Calculated properties

rhombohedral ZrLa₂CaO₆ (R3)
functional: GGA-PBEsol
remark: doubtful
lattice constant c: 14.69 Å

Ga2TeSe (P-6m2), -1.2% uniaxial strain along [11-20]
functional: rVV10
lowest optical phonon at the zone centre (negative if imaginary): 19.28 cm⁻¹

tetragonal ordered Sc₀.₅In₀.₂₅Al₀.₂₅N (P4mm)
functional: GGA-PBEsol
remark: doubtful: two programs disagree under PBEsol
lowest optical phonon at the zone centre (negative if imaginary): -91.06 cm⁻¹

tetragonal TiHf₂SiO₈ (I4̄m2)
functional: HSE
computed smallest direct gap: 5.526 eV

cubic Al₂In₆O (Fm3̄m)
functional: HSE03
density of states within about 0.2 eV of the Fermi level: 0.409 states/eV per atom

rhombohedral FeCsF₆ (R3̄m)
functional: HSE
remark: without LO-TO splitting
top optical phonon: 686 cm-1

cubic HfSrF₆ (Fm3̄m), initialized in the R3̄ phase
functional: r²SCAN
computed band gap: 8.05 eV

tetragonal Sn₂CdBeAs₄ (I4̄)
functional: HSE
computed band gap: 0.80 eV

trigonal Y₂O₂Se (P3̄m1), -2% [112̄0] uniaxial strain
functional: HSE
computed band gap: 3.09 eV

tetragonal Pt₃Re (I4/mmm)
functional: GGA-PBEsol
resistivity times mean free path, ρλ (mean over directions): 7.979 10⁻¹⁶ Ω m²
resistivity times mean free path, ρλ (in the basal plane): 6.596 10⁻¹⁶ Ω m²
resistivity times mean free path, ρλ (along c): 13.74 10⁻¹⁶ Ω m²
Poisson's ratio (Hill average): 0.295
longitudinal speed of sound in a polycrystal: 4.971 km/s
transverse speed of sound in a polycrystal: 2.682 km/s

trigonal Ni₂TaLaGe₂ (P3̄m1)
functional: MACE-MPA-0 (machine-learned potential)
lowest optical phonon at the zone centre (negative if imaginary): 90.85 cm⁻¹

cinnabar-type CdTe (P3₁21)
functional: LDA
volume: 29.2 Å³/atom
observed: CdTe (F-43m): volume 34.01 Å³/atom (diffraction)